{"compound": "ThIr2As", "space_group": "P21/c", "method": "r²SCAN", "V/N [Å³ per atom]": 19.7}
{"compound": "Ba3Sc2WO9", "space_group": "P-3m1", "method": "HSE", "V/N [Å³ per atom]": 13.9}
{"compound": "Gd20O23(O2)7", "space_group": "C2/m", "method": "r2SCAN+rVV10", "V/N [Å³ per atom]": 13.5}
{"compound": "KCuHfS3", "space_group": "Cmcm", "method": "r2SCAN+rVV10", "V/N [Å³ per atom]": 20.8}
{"compound": "AlNbCl8", "space_group": "C2/m", "method": "r2SCAN+rVV10", "V/N [Å³ per atom]": 26.5}
{"compound": "Hf3C2Te2", "space_group": "R-3m", "method": "r2SCAN+D4", "V/N [Å³ per atom]": 18.7}
{"compound": "KZr4N5", "space_group": "R-3m", "method": "GGA-PBEsol", "V/N [Å³ per atom]": 13.1}
{"compound": "Bi5As11O23", "space_group": "P1", "method": "r2SCAN+rVV10", "V/N [Å³ per atom]": 15.5}
{"compound": "SrAg2O2", "space_group": "P41212", "method": "r²SCAN", "V/N [Å³ per atom]": 18.5}
{"compound": "TiWCrCo3SnGe2", "space_group": "Pmn21", "method": "r²SCAN", "V/N [Å³ per atom]": 15.2}
{"compound": "Hf13Ge2N12", "space_group": "R-3m", "method": "r²SCAN", "V/N [Å³ per atom]": 12.4}
{"compound": "PrAlO3", "space_group": "I4/mcm", "experiment": "PrAlO3 (R-3c): volume = 10.78 Å³/atom (diffraction)", "method": "r²SCAN", "V/N [Å³ per atom]": 10.7}